Computed values

With r2SCAN, we obtain for GaInN4Sc2 (R3m, #160) a lattice constant a of 3.174 Å and a lattice constant c of 30.78 Å.
With PBEsol, we obtain for Au2ScSi (Cmcm, #63) a lattice constant a of 3.990 Å, a lattice constant b of 9.912 Å, a lattice constant c of 6.943 Å, a density of 11.30 g/cm³, a mean distance to the nearest neighbour of 2.595 Å and a shortest distance between two atoms of 2.519 Å.
With HSE06, we obtain for a substitutional Si impurity at the C site in BaCINO (Pnma, #62) (on 1 of 8 sublattice sites) a lattice constant a of 8.733 Å, a lattice constant b of 4.646 Å, a lattice constant c of 12.09 Å, a mean distance from the doped site to its 2 nearest neighbours of 1.582 Å and a change in volume per atom of 1.662 %.
Calculations on AsBaCu (P2_13, #198) with HSE06 yield a lattice constant a of 6.751 Å, a density of 5.955 g/cm³, a mean distance to the nearest neighbour of 2.719 Å and a shortest distance between two atoms of 2.455 Å.
With PBEsol, we obtain for a substitutional Bi impurity at the Sn site in La5OSn3 (P6_3/mcm, #193) (on 1 of 12 sublattice sites) a lattice constant a of 9.378 Å, a lattice constant c of 6.596 Å, a mean distance from the doped site to its 13 nearest neighbours of 3.597 Å and a change in volume per atom of 0.103 %.
Calculations on a substitutional Ti impurity at the Sc site (site 1 of 2) in GaInN3Sc (Cm, #8) (on 1 of 6 sublattice sites) with r2SCAN yield a lattice constant a of 12.28 Å, a lattice constant b of 3.408 Å, a lattice constant c of 8.069 Å, a mean distance from the doped site to its 4 nearest neighbours of 1.946 Å and a change in volume per atom of -0.249 %.
Calculations on a substitutional Al impurity at the Co site (site 2 of 5) in Co5NiPd2 (R3m, #160) (with 5% aluminum) with PBEsol yield a lattice constant a of 2.567 Å, a lattice constant c of 49.30 Å, a mean distance from the doped site to its 12 nearest neighbours of 2.566 Å and a change in volume per atom of 0.668 %.
Calculations on NiRhSb2Ti2 (R3m, #160) with r2SCAN yield a lattice constant a of 4.239 Å and a lattice constant c of 20.97 Å.
Calculations on Gd2Nb2O7P (P1, #1) (middle pair) with PBEsol yield a lattice constant a of 6.870 Å, a lattice constant b of 6.920 Å, a lattice constant c of 7.459 Å and a shortest distance between the two P atoms of 2.123 Å.
Calculations on CaFe4Sb12 (Im-3, #204) with r2SCAN yield a lattice constant a of 9.160 Å. In experiments on it, a = 9.156 Å (powder X-ray diffraction).
With r2SCAN, we obtain for Al2GaIn3Sb6 (P2, #3) a lattice constant a of 6.352 Å, a lattice constant b of 6.378 Å and a lattice constant c of 10.02 Å.
With PBEsol, we obtain for a substitutional Cr impurity at the Co site in Co2Ta (Fd-3m, #227) (on 1 of 16 sublattice sites) a lattice constant a of 6.655 Å, a mean distance from the doped site to its 6 nearest neighbours of 2.314 Å and a change in volume per atom of 0.523 %.
Calculations on a substitutional O impurity at the N site (5-fold site) in N5Nb4 (I4/m, #87) (on 1 of 20 sublattice sites) with r2SCAN yield a lattice constant a of 6.883 Å, a lattice constant c of 4.287 Å, a mean distance from the doped site to its 5 nearest neighbours of 2.269 Å and a change in volume per atom of 0.266 %.
With r2SCAN, we obtain for Br2Cs2I4Nb (I4/mmm, #139) a lattice constant a of 8.230 Å and a lattice constant c of 11.09 Å.
Calculations on NbV5W4 (P4/mmm) with r2SCAN yield a lattice constant a of 3.075 Å, a lattice constant c of 15.51 Å, a density of 12.27 g/cm³, a mean distance to the nearest neighbour of 2.655 Å and a shortest distance between two atoms of 2.635 Å.
Calculations on a substitutional Co impurity at the Ge site in CaIrO3-type GeMgO3 (on 1 of 6 sublattice sites) with HSE06 yield a lattice constant a of 2.800 Å, a lattice constant b of 9.313 Å, a lattice constant c of 6.899 Å, a mean distance from the doped site to its 6 nearest neighbours of 1.875 Å and a change in volume per atom of -0.795 %.